SnGe2Si (Cm), R3m order with 25% unlike pairs | revTPSS (remark: doubtful: it includes the strain energy of another functional's geometry) | relative energy vs. the Cm ordering with 62% heteroatomic pairs: 19.45 meV/atom
Ga4Al2PAs5 (Cm), +1.5% biaxial strain in the (100) plane | GFN1-xTB (tight binding) | strain energy: 3.752 meV/atom | mean in-plane stress σ∥ (positive = tensile): 1.737 GPa
Ag (R-3m) | EAM (force field) | average volume per atom: 17.2 Å³/atom; vs experiment: Ag (Fm-3m): volume = 16.87 Å³/atom (diffraction)
GaY2N3 (P3m1) | DFT-PBE (remark: doubtful: it includes the strain energy of another functional's geometry) | ΔHf: -1.03 eV/atom
Mg4As2S (P-6m2) | DFT-PBEsol | orientationally averaged effective hole mass (harmonic average): 0.490 m_e
CrVO4 (P-421m), +2.4% biaxial strain in the (100) plane | PBEsol+U | total magnetic moment per atom: 0.50 μ_B/atom
Fe3Co4PtPd4 (Pmm2), -0.75% biaxial strain in the (010) plane | EAM (force field) | strain energy: 0.784 meV/atom | mean in-plane stress σ∥ (positive = tensile): -1.322 GPa
SbO2 (P42/mnm) | SevenNet-0 (machine-learned potential) | average volume per atom: 13.7 Å³/atom; vs experiment: SbO2 (Pna21): volume = 12.90 Å³/atom (diffraction)
MgB2ZrO6 (R-3) | HSE06@PBE | calculated band gap Eg: 6.48 eV
SrPbSn2O6 (Pmm2) | DFT-PBE | crystallographic density Dx: 7.438 g/cm3 | mean nearest-neighbour distance: 2.171 Å | cell parameter a: 4.114 Å | b: 8.242 Å | c lattice constant: 4.136 Å | mean Sn-site bond distance (CN = 6): 2.068 Å
Hf5C2N3 (C2/m), -1.5% biaxial strain in the (001) plane | DFT-PBE | maximum distance from C to its first-shell neighbors: 2.292 Å | (001) out-of-plane strain: 0.777 %
ordered W0.5Mo0.5S2 (Pm), +2.25% biaxial strain in the (001) plane | PBE+D3(BJ) | calculated band gap Eg: 0.62 eV; vs experiment: unstrained W0.5Mo0.5S2 (alloy, P63/mmc): band gap = 1.4 eV (photoluminescence at ambient conditions)
LaBiAl2O6 (P42/mcm) | SevenNet-l3i5 (machine-learned potential) | average volume per atom: 11.1 Å³/atom
NbAg (P4/nmm), +1% biaxial strain in the (001) plane | DFT (r2SCAN) | average volume per atom: 18.1 Å³/atom
BaPbTi2O6 (Pmm2) | LAK | calculated direct band gap: 3.213 eV
La2PbSnO6 (R-3) | DFT-PBEsol | cell parameter a: 6.153 Å | c lattice constant: 14.53 Å | crystallographic density Dx: 7.316 g/cm3 | mean nearest-neighbour distance: 2.180 Å | shortest Sn–neighbor distance in the first coordination shell: 2.086 Å | maximum distance from Sn to its first-shell neighbors: 2.086 Å
cubic perovskite KZnF3 (Pm-3m) | WC | average electron effective mass: 0.44 m_e
ordered Mg0.2Cd0.8Se0.4Te0.6 (I-4m2), +0.75% uniaxial strain along [110] | DFT-PBEsol | average volume per atom: 31.3 Å³/atom
Si2N2O (Cmc21), -1% uniaxial strain along [100] | DFT-PBE | average volume per atom: 12.1 Å³/atom; vs experiment: unstrained Si2N2O (Cmc21): volume = 11.76 Å³/atom (diffraction)
Ir2NiCuAl4 (Cmmm) | DFT-PBE | average volume per atom: 13.2 Å³/atom
HYO2 (Pmn21) | DFT-PBE | crystallographic density Dx: 4.298 g/cm3 | mean nearest-neighbour distance: 1.487 Å | cell parameter a: 3.510 Å | b: 4.882 Å | c lattice constant: 5.497 Å | mean Y-site bond distance (CN = 6): 2.311 Å
C5HfN8 (I-4) | DFT-PBE (remark: doubtful) | average electron effective mass: 2.25 m_e
ordered In0.75Ga0.25Te0.5Se0.5 (P3m1), +1% biaxial strain in the (0001) plane | hybrid DFT (HSE06) | calculated band gap Eg: 0.68 eV
GaTe, freestanding sheet, +0.5% biaxial strain in its plane | DFT-PBEsol | orientationally averaged effective hole mass (harmonic average): 0.321 m_e | strain energy: 0.222 meV/atom | average in-plane stress (tensile positive): 0.277 N/m
cubic perovskite LaCuO3, started as P4/mmm | DFT-PBEsol | electronic density of states near the Fermi level (within about 0.2 eV): 0.226 states/eV per atom | relative energy vs. the R-3c polymorph: 22.07 meV/atom
monoclinic K2SnCl6 | DFT (r2SCAN) (remark: doubtful) | orientationally averaged effective hole mass (harmonic average): 3.264 m_e
AgZn (P-6m2) | DFT-PBEsol | average volume per atom: 15.4 Å³/atom; vs experiment: AgZn (Pm-3m): volume = 15.72 Å³/atom (diffraction)
SnTiO3 (Pm-3m), on the lattice of SnZrO3 | DFT-PBEsol | isotropic Poisson ratio (VRH): 0.242 | vL (polycrystal): 5.447 km s⁻¹ | transverse wave speed cT in a polycrystalline solid: 3.179 km s⁻¹ | elastic-constant Debye temperature TD: 434.9 K
W3MoO12 (Pmm2), -1.5% uniaxial strain along [010] | SevenNet-0 (machine-learned potential) | strain energy: 1.899 meV/atom | uniaxial tensile stress (negative in compression): -2.787 GPa
CrFeSe2 (P-4m2) | rev-vdW-DF2 | electronic density of states near the Fermi level (within about 0.2 eV): 0.507 states/eV per atom | avg. Fermi velocity vF: 2.794 10⁵ m/s | spin polarisation of the electronic states near the Fermi level: 2.46 % | maximum spin magnetic moment on a single atom: 1.643 Bohr magnetons
LaScAl2O6 (I-42m) | DFT (r2SCAN) | crystallographic density Dx: 5.449 g/cm3 | mean nearest-neighbour distance: 1.975 Å | cell parameter a: 5.224 Å | c lattice constant: 7.454 Å | mean Sc-site bond distance (CN = 12): 2.625 Å
PbAl2HfO6 (P4/mmm) | GW (G0W0@PBE) | calculated band gap Eg: 3.33 eV